First-principles data

formula	space group	system	functional	remark	result	observed
Bi2SeTe2	Cm, monoclinic	-	r²SCAN+D3(BJ)	-	bulk modulus B 28 GPa	Bi2SeTe2 (alloy, R-3m): bulk modulus 38.3 GPa (synchrotron powder diffraction)
Fe2MnNi2	C2/m, monoclinic	-	GGA-PBEsol	doubtful	density of states N(E) averaged over approximately EF ± 0.4 eV 1.359 states/eV per atom; spin polarization near the Fermi level -17.84 %; largest local magnetic moment (spin contribution) 1.355 μB	-
AlLa	Cmcm, orthorhombic	Ga replacing Al (10-fold site), 1 in 16	rev-vdW-DF2	doubtful: it includes the strain energy of another functional's geometry	substitutional energy -0.40 eV	-
Ca2MgPt2	-	(100) film, about 9 Å thick, with Sr for the outermost Ca	HSE	-	theoretical Eg 0.00 eV	-
LaO2Y	R-3m, rhombohedral	-	MACE-MPA-0 (machine-learned potential)	-	ΔHf -3.01 eV atom⁻¹	-
Ta2WMoP4	P-6m2	neutral H interstitial, 32-atom cell	GGA-PBEsol	-	density of states N(E) averaged over approximately EF ± 0.4 eV 0.407 states/eV per atom	-
spinel ZnGa2O4	Fd-3m	Re substituting for Ga, 25% Re	MS2	doubtful: the moment doesn't fit the electron count, so bands are partly filled on this k-mesh	total spin magnetic moment of the cell 2.139 μB; largest local magnetic moment (spin contribution) 1.699 μB	-
GaIr2Zn(1 1 0) surface	P4/mmm, tetragonal	6.4 Å film	r²SCAN+SOC	-	density of states N(E) averaged over approximately EF ± 0.2 eV 0.674 states/eV per atom	-